Simulation summary

Pt$_2$CuIn [Pmmm, #47] was studied in PBEsol, where its cell volume per atom equals 15 Å3/atom.
Experiment gives unstrained InTaO4 (P2/c) a volume of 11.98 Å³/atom (diffraction). InTaO$_4$ [Cmmm, #65] (+3% biaxial strain parallel to (001)) was studied in r²SCAN, where its cell volume per atom equals 13 Å3/atom.